GaIn5Pt3(100) (space group I-4m2), 9.1 Å film; AM05; work function 4.09 eV
rock-salt TaC (space group Fm-3m), (001) surface, 11.2 Å film; DFT-PBE; work function 3.60 eV; vs expt.: work function 4.3 eV ((001) face, experiment quoted from Aizawa)
NbTaC(11-20) (space group P3m1), 6.2 Å film; DFT-PBEsol; work function 3.56 eV
wilkmanite (trinickel tetraselenide) (space group C2/m), (110) surface, 6.9 Å film; DFT-PBEsol; work function 4.90 eV
θ-TaN (space group P-6m2), (11-20) surface, 13.3 Å film; DFT-PBE; work function 4.44 eV; vs expt.: TaN (phase not stated): work function 4.3 eV (film, approximate, gate metal)
IrPt (space group R-3m), (10-10) surface, 4.7 Å film; DFT (LDA); work function 5.97 eV
NiCoGeSi(110) (space group Pmm2), 8.9 Å film; DFT-PBEsol; work function 4.85 eV
ZrHfSi2, film with its surfaces parallel to the (100) planes, about 11 Å thick (on the ordered crystal's own axes), with Nb for the outermost Zr; DFT-PBEsol; work function 4.12 eV
dhcp cobalt metal(0001), 4.0 Å film; DFT-r2SCAN; work function 5.03 eV; vs expt.: Co (hcp, P63/mmc): work function 5.1 eV ((0001) face, 300 K, photoemission)
TiWO4(100) (space group Cmmm), 13.3 Å film; DFT-PBEsol; work function 4.80 eV
SnSi2O6(001) (space group C2/c), 7.7 Å film; DFT (LDA); work function 7.49 eV
FeCo(001) (space group Imma), 11.9 Å film; DFT (LDA); work function 4.87 eV